DFT results

Calculations on Al5In2GaAs8 in I-4m2 with r2SCAN+D3(BJ)-ATM yield an average electron effective mass of 0.14 mₑ.
Calculations on a neutral Pt vacancy (site 2 of 5) in ordered PtS0.8Se1.2 in P1, #1 (30-atom cell, from the pure elements) with PET-OMAD-S (machine-learned potential) (remark: doubtful: it includes the strain energy of another functional's geometry) yield an E_f of 3.31 eV.
With DFT-PBE, we obtain for the (100) surface of TaW in Cmmm, #65 (8.0 Å film) a density of states N(E) averaged over approximately EF ± 0.2 eV of 1.042 states/eV per atom.
Calculations on W3MoSe4Te4 in Pm with r2SCAN+rVV10 yield an a of 6.088 angstrom, a lattice constant b of 3.387 angstrom and a c-axis lattice parameter of 14.34 angstrom.
Calculations on the (100) surface of Ga2S2Se in Imm2 (7.5 Å film) with PBEsol+D3(BJ) yield an ionization potential (IP) of 6.16 eV.
Calculations on a sheet of alpha-GeSe in Pnma (1 layer) with RPBE yield a calculated electronic band gap of 1.17 eV. In the lab, GeSe (Pnma) shows a band gap of 1.26 eV (nanostructure, 4 layers, diffuse reflectance).
Calculations on a sheet of Hf3TiSe8 in C2/m (1 layer) with r2SCAN+SOC yield an ionization potential (IP) of 5.45 eV.
With hybrid DFT (HSE06), we obtain for beta-N4Si3 a calculated direct gap Eg,dir of 5.966 eV. In the lab, N4Si3 (Fd-3m) shows a band gap of 4.85 eV (powder, soft X-ray emission and absorption).